GFN1-xTB (tight binding) predicts that gallium arsenide (under biaxial strain of +1.5% in the (001) plane) has an E_strain of 2.688 meV per atom and a mean in-plane normal stress in the tension-positive convention of 1.167 GPa.
PBEsol predicts that Sc2InN3 in I4/mmm ((001) biaxial strain, ε∥ = +1.5%, ε⊥ = 0) has a mean nearest-neighbor separation of 2.228 Å, a minimum first-shell coordination distance d_min of N of 2.194 Å and a d_max from N to its first coordination shell of 2.348 Å.
Measurements on Pt (Fm-3m) find a volume of 15.08 Å³/atom (diffraction). PBE predicts that platinum has a V/N of 15.7 Å^3/atom.
PBEsol gives RuCuAl4 in I422 a lowest zone-centre optic mode frequency (negative when imaginary) of 149.2 cm^-1.
r²SCAN predicts that L12 TiPd3 (uniaxially strained by -1.6% along [001]) has a ρ0 × λ (∥ c) of 31.00 10⁻¹⁶ Ω m², an E_strain of 2.029 meV per atom and a uniaxial stress σ (positive in tension) of -2.715 GPa.
As measured, SiC (R3m) has a volume of 10.35 Å³/atom (diffraction). PET-OMAD-S (machine-learned potential) gives silicon carbide in P-6m2 a V/N of 10.9 Å^3/atom.
optB86b-vdW predicts that beryllium carbide in Fm-3m (uniaxially strained by +1.6% along [111]) has a calculated band gap of 1.21 eV.
LDA predicts that sodium oxide in Fm-3m (remark: doubtful) has a hole eff. mass (directional harmonic avg.) of 4.932 mₑ.